1. HfZrP2Cl2, isolated sheet: PBEsol ionization energy 5.83 eV
2. rock-salt hafnium(III) nitride in Fm-3m, no. 225: LDA V/N 11.1 Å3/atom [measured: volume = 11.53 Å³/atom (diffraction)]
3. HfTi3N4 in R-3m, neutral N interstitial, 32-atom cell, from the pure elements: PBEsol E_form 4.33 eV
4. V2TaAsS6 in Cm, no. 8, isolated sheet, 1-layer-thick film: rev-vdW-DF2 (remark: doubtful) ionization energy 3.91 eV
5. hcp platinum: PBEsol unit cell dimension a 2.725 Å, unit cell dimension c 4.704 Å
6. yttrium orthotantalate (100) in I-4m2, no. 119, t_film = 8.0 Å: PBE ionization energy 6.55 eV
7. Au2Ag, (0001)-oriented film, approximately 14 Å thick, {111} in cubic notation: r2SCAN D(E) averaged from about 0.2 eV below to about 0.2 eV above EF 0.256 states/eV per atom
8. MgZnF4, (100)-oriented film, film thickness ca. 13 Å, Miller indices {110} in the underlying tetragonal lattice, Cl substitution at the outermost F positions: PBE average nearest-neighbour interatomic distance 2.059 Å, vertical distance between the top and bottom atoms 13.95 Å, substituent–host NN distance in the slab 2.348 Å
9. Ga2AlAs3 in Imm2, no. 44: PBE+D3 calculated widest band gap in the vicinity of the Fermi level 1.040 eV, calculated HOMO-LUMO gap 1.040 eV
10. Li3Cl2Br in P3m1, no. 156: PBEsol calculated widest band gap in the vicinity of the Fermi level 4.785 eV, calculated HOMO-LUMO gap 4.785 eV
11. FeB-type titanium monosilicide (001) in Pnma, no. 62, t_film = 7.4 Å: RPBE (remark: doubtful: it includes the strain energy of another functional's geometry) γ_surf 2.20 J/m^2
12. TiTaSi4 in F222, no. 22: PET-OMat-S (machine-learned potential) V/N 14.4 Å3/atom
13. hcp nickel: LDA D(E) averaged from about 0.2 eV below to about 0.2 eV above EF 2.054 states/eV per atom, near-EF spin polarization -83.80 %, largest atomic spin magnetic moment 0.664 Bohr magnetons [measured: Ni (fcc, Fm-3m): ordered moment = 0.6 μB (for Ni, 0 K, neutron diffraction)]
14. In2AlNSb2 in P3m1, (11-20) surface, 4.1 Å film: optB88-vdW calculated smallest valence-to-conduction band gap at the same k-point 1.652 eV
15. GaAl2Bi3 in Imm2, (010) surface, 20.2 Å film: revPBE (remark: doubtful: it includes the strain energy of another functional's geometry) γ_surf 0.36 J/m^2
16. NaBiF6 in Fm-3m, neutral Bi interstitial, 32-atom cell: PBEsol (remark: doubtful) total spin magnetic moment of the cell 0.222 Bohr magnetons, largest atomic spin magnetic moment 0.013 Bohr magnetons
17. MgLiBi (110) in F-43m, no. 216, t_film = 9.2 Å: r2SCAN (remark: doubtful: the cells may differ in a second way, such as a distortion that only some of them made, so their differences needn't come from the stated change) γ_surf -0.14 J/m^2
18. carbon in R-3m, no. 166, isolated sheet, 1-layer-thick film: rev-vdW-DF2 cleaving energy 0.35 J/m^2
19. Sn3ZnO4 in Pmm2, no. 25, F replacing O (next to 2 Zn), substitution level 1/16: HSEsol (remark: doubtful: the moment doesn't fit the electron count, so bands are partly filled on this k-mesh) calculated HOMO-LUMO gap 0.000 eV, total spin magnetic moment of the cell 0.750 Bohr magnetons, largest atomic spin magnetic moment 0.020 Bohr magnetons
20. SnGeBi4S8 in C2/m, no. 12, isolated sheet, 1-layer-thick film: rVV10 EA 5.42 eV
21. rutile (titanium(IV) oxide), (100) slab, t_film = 11.5 Å: LDA ionization energy 7.93 eV [measured: TiO2 (P42/mnm): ionisation energy = 7.57 eV (single crystal, (001) face, UPS work function plus XPS valence-band edge)]
22. InGaSb2 (11-20) in P3m1, no. 156, t_film = 4.5 Å: PET-OMat-S (machine-learned potential) γ_surf 0.30 J/m^2
23. W3Mo2 in I4/mmm, Ta substituting for Mo, 1 in 10: PBEsol (remark: doubtful) substitutional energy -0.55 eV
24. gamma-phosphorus(V) nitride: PBE unit cell dimension a 2.629 Å, b-axis length 13.06 Å, unit cell dimension c 4.493 Å [measured: a = 2.613, b = 12.872, c = 4.4 Å (diffraction, on the paper's own axes)]
25. NiAl7 in P-1, neutral N interstitial, 32-atom cell: PBE D(E) averaged from about 0.4 eV below to about 0.4 eV above EF 0.395 states/eV per atom
26. Sc3In2N5 in C2/m, no. 12, Zn replacing In, substitution level 1/6: AM05 calculated widest band gap in the vicinity of the Fermi level 1.399 eV, calculated HOMO-LUMO gap 0.000 eV
27. CrPI in R3m, no. 160: rev-vdW-DF2 D(E) averaged from about 0.2 eV below to about 0.2 eV above EF 0.615 states/eV per atom, average vF 2.401 10⁵ m/s, near-EF spin polarization 97.63 %, largest atomic spin magnetic moment 2.237 Bohr magnetons
28. MgZn4Te5 in Cm, neutral Zn vacancy (site 3 of 4), 30-atom cell, from the pure elements: r²SCAN+D3(BJ) (remark: doubtful) E_form 2.71 eV
29. sodium tellurate(IV) in Pma2, no. 28, (100) slab, t_film = 21.2 Å: PET-OMAD-S (machine-learned potential) γ_surf 0.39 J/m^2
30. TiMo6 in P-1, no. 2, neutral C at an interstitial site, supercell size: 28 atoms: r2SCAN largest displacement of a host atom 0.357 Å
31. In4GaAs4Sb in Cm, no. 8, neutral As antisite on the In site (site 2 of 4), 30-atom supercell, referenced to the pure elements: PBE+D3(BJ) (remark: doubtful: it includes the strain energy of another functional's geometry) E_form 1.68 eV
32. HfSSe in P3m1, no. 156, isolated sheet, number of layers: 2: LDA (remark: doubtful) EA 5.59 eV